First-principles data

tetragonal In-Sn compound In₃Sn in #139 | DFT-r2SCAN | heat of formation 0.1 eV atom⁻¹
orthorhombic In₄GaSb₅ (indium gallium antimonide) in #44 | PET-OMat-S (machine-learned potential) | θD^el 188.8 K
monoclinic VW₂CN₂ in #5 | PET-OMAD-S (machine-learned potential) | K0 357 GPa
tetragonal Ca₅OSe₄ in #119, fixed Cd₅OSe₄ cell | DFT-PBEsol (remark: without LO-TO splitting) | maximum zone-center phonon frequency (no LO-TO splitting) 526 cm⁻¹
MgCu2SiS2Se2 in C2 | DFT-PBEsol | reciprocal of the direction-averaged inverse hole effective mass 0.466 mₑ | GH 26.90 GPa | isotropic Young's modulus in the Voigt–Reuss–Hill (VRH) scheme 72.14 GPa | Hill-averaged Poisson ratio 0.341 | polycrystalline longitudinal sound velocity 5.151 km s⁻¹ | polycrystalline shear wave velocity 2.530 km s⁻¹
tetragonal KRb₄CuO₂Se in #123 | DFT-r2SCAN | volume 31 Å3/atom
monoclinic Cd₆S₂Te₃Se in #8 | DFT-PBEsol | GH 14.72 GPa | isotropic Young's modulus in the Voigt–Reuss–Hill (VRH) scheme 40.01 GPa | maximum zone-centre vibrational frequency of the computational cell 263.1 cm⁻¹ | mixing energy relative to Cd₃STe₂ and Cd₃SSe₂ in the P3m1 structure 4.814 meV per atom | Hill-averaged Poisson ratio 0.359 | polycrystalline longitudinal sound velocity 3.467 km s⁻¹
Ba2Sc2P2C in I4/mmm, on the lattice of Ba2Sc2P2O | HISS | calculated bandgap energy 0.0 eV
luzonite-type InGa₃N₄ | DFT-PBEsol | average κL at 300 K 86.43 W/m-K | directionally averaged lattice thermal conductivity at 300 K without isotope scattering 96.91 W/m-K [expt.: In0.25Ga0.75N (alloy, P63mc): thermal conductivity 2.8 W/(m K) (film, 608 nm, 295 K, time-domain thermoreflectance)]
Nb8Ag in I4/mmm, +1% biaxial strain in the (001) plane, other dimensions held | DFT-PBEsol (remark: without LO-TO splitting) | maximum zone-center phonon frequency (no LO-TO splitting) 220 cm⁻¹
triclinic ZnCdSn₂P₃As in #1, (001) in-plane biaxial strain of +2% | MACE-MPA-0 (machine-learned potential) (remark: without LO-TO splitting) | maximum zone-center phonon frequency (no LO-TO splitting) 312 cm⁻¹
hexagonal WCoGe (tungsten cobalt germanide) in #186 | DFT-r2SCAN | heat of formation 0.2 eV atom⁻¹
tetragonal Mg-Ti-Al compound Mg₂TiAl in #123, fixed Mg₂TiSn cell | DFT-r2SCAN | average DOS within approximately ±0.2 eV of the Fermi level 0.582 states/eV per atom | average band velocity magnitude at EF 3.797 10⁵ m/s | direction-averaged ωp 3.712 eV | unscreened plasma energy in the basal plane 3.887 eV | ωp ∥ c 3.334 eV | direction-averaged ρλ 16.84 10⁻¹⁶ Ω m²
YZrC2 in P4/mmm | OFR2 | volume 14 Å3/atom
monoclinic Be₂Zn₃CdSe₂Te₄ in #5, uniaxial strain ∥ [100]: -1% | DFT-PBEsol | calculated bandgap energy 1.2 eV
rhombohedral Li₄RaSb₂ (lithium radium antimonide) in #166, (0001) in-plane biaxial strain of -1% | DFT-PBEsol | calculated bandgap energy 0.4 eV